First-principles data

LDA predicts that NaInO2 (space group R-3m) has a computed Eg^dir of 2.023 eV. When it is measured, the band gap is 3.9 eV (powder).
LDA predicts that Al₃PAs₂ (space group I4̄m2, No. 119) has an elastic stiffness constant C13 of 60.12 GPa, an elastic stiffness constant C33 of 118.2 GPa, an elastic stiffness constant C44 of 56.72 GPa, an isotropic Poisson ratio (VRH) of 0.268, a Vickers hardness predicted by an empirical model of 6.593 GPa and an aggregate compressional wave velocity VP of 6.391 km/s.
PBEsol gives w-AlN (biaxially strained by -2% in the (0001) plane) an electron effective mass m* of 0.31 m_e.
PBEsol predicts that hexagonal close-packed Zn has a resistivity ρ at 300 K of 5.4 micro-ohm cm. In the lab, it shows a resistivity of 5.916 μΩ cm (298 K, near room temperature).
LDA gives Cd₃STe₂ (space group I4̄m2, No. 119) an electron effective mass m* of 0.04 m_e.
PBEsol predicts that α′-Ag₃In (pressure: 2.5 GPa) has a mean atomic volume of 17.3 Å³/atom. Measurements on Ag3In (Pm-3m) at ambient pressure find a volume of 17.79 Å³/atom (diffraction).
PBE gives ZnGeN₂ (space group R3̄m, No. 166) a K0 of 183 GPa.
PBEsol predicts that zinc-blende ZnO has a harmonic average of the effective mass of holes over crystal directions of 0.346 m_e, a Hill shear modulus of 38.84 GPa, a Young's modulus (Voigt–Reuss–Hill average) of 107.1 GPa, an elastic stiffness constant C11 of 171.9 GPa and an elastic stiffness constant C12 of 134.4 GPa. Experimentally, ZnO (P63mc) has a shear modulus of 47 GPa and a Young's modulus of 119 GPa (ceramic, 298 K, 0.5% porosity). Experimentally, ZnO (wurtzite, P63mc) has a hole mass of 0.59 m_e.